Crystal & Space group & Case & Theory & Remark & Result & lab value \\
\hline
Ag$_{2}$KS$_{4}$Sb & I$\bar{4}$2m & - & PBE & - & minimum optical phonon frequency ω$_{min}$ at the Γ point (imaginary modes negative) 14.55 1/cm & - \\
CHfW & P3m1 & - & r2SCAN & - & elastic stiffness constant C$_{13}$ 140.1 GPa; elastic stiffness constant C$_{33}$ 500.8 GPa; elastic stiffness constant C$_{44}$ 125.0 GPa; Poisson's ratio (Voigt–Reuss–Hill average) 0.282; polycrystalline longitudinal elastic wave velocity v$_{l}$ 5.357 km s⁻¹; polycrystalline shear wave velocity 2.950 km s⁻¹ & - \\
AgGaTe$_{2}$ & I$\bar{4}$2d & - & r2SCAN & - & hole eff. mass (directional harmonic avg.) 0.160 m_0 & - \\
ordered GaP$_{0.2}$As$_{0.8}$ & I$\bar{4}$ & - & MACE-MPA-0 (machine-learned potential) & - & polycrystalline shear modulus in the Voigt-Reuss-Hill approximation 37.49 GPa; E$_{Hill}$ 95.43 GPa; elastic stiffness constant C$_{11}$ 111.3 GPa; elastic stiffness constant C$_{12}$ 44.71 GPa; elastic stiffness constant C$_{13}$ 53.27 GPa; elastic stiffness constant C$_{33}$ 105.0 GPa & - \\
LuO$_{4}$Ta & Cmmm & - & PBE & - & formation enthalpy -3.21 eV/atom & - \\
half-Heusler HfNiSi & - & at p = 16 GPa & PBEsol & - & minimum optical phonon frequency ω$_{min}$ at the Γ point (imaginary modes negative) 281.5 1/cm & - \\
MgGa3 & Pm-3m & - & PET-OMat-S (machine-learned potential) & - & V/N 18.9 Å³ per atom & - \\
GeO$_{6}$SiZr & P2 & - & rSCAN & - & m$_{e}$* 0.69 m_0 & - \\
LaIr3Si2 & P6/mmm & at 2.5 GPa & rev-vdW-DF2 & - & density of states within about 0.2 eV of the Fermi energy 0.236 states/eV per atom & - \\
NbSi$_{4}$Ti$_{2}$V & Pmmm & - & LDA & - & density of states within about 0.2 eV of the Fermi energy 0.569 states/eV per atom & - \\
SrAl4 & I4/mmm & +3% uniaxial strain along [001], other dimensions held & PET-MAD-S 1.6 (machine-learned potential) & - & minimum optical phonon frequency ω$_{min}$ at the Γ point (imaginary modes negative) 97.52 1/cm & - \\
Li3N & P6/mmm & -1.5% biaxial strain in the (10-10) plane & r2SCAN & - & theoretical E$_{g}$ 1.51 eV & unstrained Li3N (hexagonal alpha-Li3N, P6/mmm): band gap 2.18 eV (single crystal, optical measurement) \\
Ni$_{2}$PPt$_{6}$Tm$_{2}$ & Amm2 & - & PBE & - & V/N 16.7 Å³ per atom & - \\
CoFeMnNi & Pmm2 & biaxial ε$_{∥}$ = +0.8%, (001) plane & MEAM (force field) & - & V/N 11.6 Å³ per atom & - \\
zinc-blende GaSb & F$\bar{4}$3m & biaxial ε$_{∥}$ = -0.75%, (110) plane & PBEsol & - & V/N 29.0 Å³ per atom & - \\
Pb$_{2}$S$_{4}$SeZn$_{3}$ & Imm2 & - & LAK & - & V/N 26.4 Å³ per atom & - \\
Hf$_{2}$N$_{7}$Zr$_{5}$ & R$\bar{3}$m & - & PBEsol & - & density of states within about 0.4 eV of the Fermi energy 0.328 states/eV per atom & - \\
L10 FeNi & P4/mmm & biaxial ε$_{∥}$ = -2.4%, (001) plane & MACE-MPA-0 (machine-learned potential) & - & strain energy 12.58 meV/atom; average in-plane stress (σ$_{xx}$ + σ$_{yy}$)/2 (tensile > 0) -7.687 GPa & - \\
CCrNTi & Cm & biaxial ε$_{∥}$ = +1.5%, (001) plane & LDA & - & density of states within about 0.4 eV of the Fermi energy 0.492 states/eV per atom; largest atomic spin magnetic moment 1.368 Bohr magnetons & - \\
GaIn$_{2}$P$_{3}$ & Cm & -1.5% (001) biaxial strain, out-of-plane dimension fixed & PBE0@PBE & - & theoretical E$_{g}$ 2.45 eV & - \\
CsFeSe2 & Immm & no spin & WC & doubtful: it includes the strain energy of another functional's geometry & total energy with respect to the ferromagnetically initialised solution 116.2 meV per Fe atom & - \\
Al$_{2}$O$_{6}$PbSr & P4/mmm & at p = 6 GPa & r2SCAN & - & dilatation ΔV/V -3.462 % & - \\
Ga$_{3}$O$_{6}$Sc & Cm & biaxial ε$_{∥}$ = +0.8%, (001) plane & PBEsol & - & V/N 10.6 Å³ per atom & - \\
BaHf$_{2}$O$_{6}$Pb & Cm & - & r2SCAN & - & mean distance d$_{avg}$ of the 6 nearest atoms from the Hf site 2.087 Å & - \\
fcc Ni & - & - & MS2 & - & density of states within about 0.2 eV of the Fermi energy 1.088 states/eV per atom; average band velocity magnitude at E$_{F}$ 3.830 10⁵ m/s; spin polarization P close to the Fermi level -72.87 %; largest atomic spin magnetic moment 0.844 Bohr magnetons & ordered moment 0.6 μB (fcc, for Ni, 0 K, neutron diffraction) \\
rock-salt ZrN & Fm-3m & -0.8% uniaxial strain along [001] & SevenNet-l3i5 (machine-learned potential) & - & minimum optical phonon frequency ω$_{min}$ at the Γ point (imaginary modes negative) 452.4 1/cm & - \\
wurtzite InN & P63mc & +1.5% shear strain between [11-20] and [0001] & PET-OMAD-S (machine-learned potential) & - & minimum optical phonon frequency ω$_{min}$ at the Γ point (imaginary modes negative) 78.70 1/cm & - \\
ordered In$_{0.875}$Ga$_{0.125}$As & Pm & - & MACE-MPA-0 (machine-learned potential) & - & V/N 29.0 Å³ per atom & - \\
CoMoNiSi$_{3}$ & R3m & biaxial ε$_{∥}$ = -0.8%, (0001) plane & PBEsol & - & V/N 13.3 Å³ per atom & - \\
rutile GeO$_{2}$ & - & - & PBE & - & hole eff. mass (directional harmonic avg.) 1.299 m_0 & - \\
ordered Ge$_{0.3}$Si$_{0.7}$ & R3m & +1.6% (010) biaxial strain, out-of-plane dimension fixed & GFN1-xTB (tight binding) & - & hole eff. mass (directional harmonic avg.) 0.211 m_0; strain energy 6.543 meV/atom; average in-plane stress (σ$_{xx}$ + σ$_{yy}$)/2 (tensile > 0) 2.767 GPa & - \\
BC$_{2}$N & Pmm2 & [010] axis strained uniaxially by +4.5% & PBE & - & static relative permittivity 8.2 & - \\